Calculated properties

Formula, Space group, Theory, Volume [Å³/atom], expt.
lithium zinc antimonide (LiZnSb), P63mc, HSE06+D3, 19, -
molybdenum iron carbide (Mo6Fe11C5), C2/m, r²SCAN, 11, -
yttrium manganese iron oxide (Y2MnFeO6), P21/c, r²SCAN, 11, -
MgZn2As2, P-3m1, HSE06, 19, -
MgAlCrS4, Imma, r²SCAN+rVV10, 19, -
magnesium mercury telluride (MgHg2Te3), Imm2, r²SCAN, 35, -
Ge2OSc2Sr2, I4/mmm, HSE06, 23, -
yttrium hafnium nitride (YHf2N3), P63/mmc, r²SCAN, 13, -
CH2ON4, P41212, r²SCAN+rVV10, 10, "volume = 10.51 Å³/atom (296 K, diffraction)"
CuGePS, R3m, HSE06+D3, 18, -
magnesium zinc oxide (Mg2ZnO3), Immm, r²SCAN, 9, -
lanthanum gallium telluride (La5GaTe4), I4/m, r²SCAN+rVV10, 33, -
GeNNa, P63mc, r²SCAN+rVV10, 14, -
barium indium oxide (Ba8In8O19), Cm, PBE0, 17, -
intermetallic La6CoPb2, Fm-3m, r²SCAN, 32, -
olivine-type Mg2S4Sn, -, r²SCAN, 22, -
intermetallic Mn4FeAl5, P4/mmm, r²SCAN, 14, -
GeSc4Te4, Ibam, r²SCAN+rVV10, 26, -
zinc aluminum sulfide (Zn2Al2S5), C2, HSE06, 21, -
LiPd7, Fm-3m, r²SCAN, 15, -
AgPPtS2, P21/c, HSE06+D3, 18, -
CuHgSeI, Pna21, r²SCAN+rVV10, 28, -
scandium copper silicide (ScCu2Si2), I4/mmm, r²SCAN, 14, -
MgGeAs2, I-42d, HSE06, 25, -
GeHfO5Sr, C2/c, HSE06, 14, -
KTaO3, Pm-3m, r²SCAN, 13, "volume = 12.69 Å³/atom (298 K, diffraction)"
lithium platinum oxide (Li2PtO2), Immm, HSE06, 10, -
chalcopyrite GaLiTe2, -, r²SCAN+rVV10, 30, -
intermetallic Nb3Bi, Pm-3n, r²SCAN+rVV10, 19, -
Ba3CeTe7, Imm2, r²SCAN+rVV10, 38, -
HfSn2, P6222, r²SCAN+rVV10, 22, -
PTe2Zr2, R-3m, optB86b-vdW, 25, -